First-principles data

At the MACE-MPA-0 (machine-learned potential) level, InScO3 (space group R3) shows a shear modulus (Hill average) of 64.53 GPa, a Young's modulus (Hill average) of 166.0 GPa, an elastic constant C11 of 269.2 GPa, an elastic constant C12 of 109.8 GPa, an elastic constant C13 of 67.88 GPa and an elastic constant C33 of 175.8 GPa.

At the EAM (force field) level, Mo3W4 (space group Fmm2) shows a shear modulus (Hill average) of 143.1 GPa and a Young's modulus (Hill average) of 369.4 GPa.

At the SevenNet-0+D3(BJ) (machine-learned potential) level, 6H-zinc(II) selenide (space group P6_3mc) (started as P63mc) shows a shear modulus (Hill average) of 22.46 GPa, a Young's modulus (Hill average) of 60.41 GPa, an elastic constant C11 of 97.05 GPa, an elastic constant C12 of 54.64 GPa, an elastic constant C13 of 42.75 GPa and an elastic constant C33 of 109.5 GPa. In the lab, ZnSe (F-43m) shows a shear modulus of 29.1 GPa and a Young's modulus of 69 GPa.

According to MACE-MPA-0 (machine-learned potential), O8PbSi2Sn (space group Pm) has a shear modulus (Hill average) of 98.42 GPa, a Young's modulus (Hill average) of 252.0 GPa, a Poisson's ratio (Hill average) of 0.280, a longitudinal speed of sound in a polycrystal of 6.997 km/s, a transverse speed of sound in a polycrystal of 3.867 km/s and an elastic Debye temperature of 581.7 K.